half-Heusler TaRuSb: calculated and measured properties

Lattice constant a
- calculated, PBEsol: 6.123 Å
- calculated, r2SCAN: 6.154 Å
- calculated, PBE: 6.181 Å
- measured: 6.135 Å (experimental value quoted from Evers et al.)